TiAs in No. 187, biaxially strained by -3% in the (0001) plane, cell otherwise fixed by r²SCAN => magnetization M 0.43 μB per atom
LuAsS2 in No. 8 by PET-MAD-S 1.6+D3(BJ) (machine-learned potential) => formation energy from the elements -1.49 eV/atom
RbKAu2Se2 in P-3m1 by GGA-PBEsol => Voigt–Reuss–Hill shear modulus 13.96 GPa, aggregate Young's modulus Y (VRH) 37.25 GPa, C11 87.59 GPa, C12 66.67 GPa, C13 12.98 GPa, C33 37.20 GPa
FeOsRhGe in No. 216 by HSE => magnetization M 1.20 μB per atom
ScHfAu4 in No. 123 by AM05 => formation energy from the elements -0.74 eV/atom
PtPdSn in C2/m by optPBE-vdW => formation energy from the elements -0.38 eV/atom
CaPdLiZn in No. 160 by GGA-PBEsol => calculated bandgap energy 0.00 eV
Ti4MoWC4 in No. 6, +0.75% (001) biaxial strain by HSE => calculated bandgap energy 0.00 eV
LuSeF in No. 129 by r²SCAN => static relative permittivity 17.8
SrAl2O4 in No. 5 by r²SCAN => volume 13.8 Å³/atom [experiment: SrAl2O4 (P21): volume 13.71 Å³/atom (diffraction)]
KTlI2 in No. 160 by SevenNet-l3i5 (machine-learned potential) => volume 45.7 Å³/atom
KNaSbH in No. 156 by r²SCAN+D3(BJ)-ATM => volume 28.4 Å³/atom